DFT results

DFT (r2SCAN) predicts that the (010) KN3O4 surface in P21/c, No. 14 has a surface energy of 0.13 J/m2. DFT (r2SCAN) gives the (001) Ni3CoSi4 surface in P21/m, No. 11 (nonmagnetic calculation) a surface energy of 1.94 J/m2. DFT (r2SCAN) gives MnHg7Cu16Ge8S32 in Cm, No. 8 a volume of 19.8 Å³/atom. hybrid DFT (HSE06) predicts that β-TaON has a magnetic moment of 0.00 μB/atom. hybrid DFT (HSE06) predicts that CBrF3 in P21/c, No. 14 has a calculated band gap of 6.47 eV. DFT (r2SCAN) gives NiCa2N2 in I4/mmm, No. 139 a volume of 15.3 Å³/atom. Experiment gives it a volume of 15.56 Å³/atom (297 K, diffraction). r2SCAN+U gives Zr7Al4Fe4Ca12GeSi4O48 in P1, No. 1 a shear modulus of 72 GPa and a Young's modulus of 183 GPa. DFT (r2SCAN) predicts that Ni3HfGe2 in C2/m, No. 12 (remark: the magnetic order is undecided) has a largest atomic moment of 0.22 μB, a magnetisation of 0.00 T, a size of the spin polarisation at Fermi level of 0.00 % and a lead of parallel spins over the best other order of -2 meV per magnetic atom.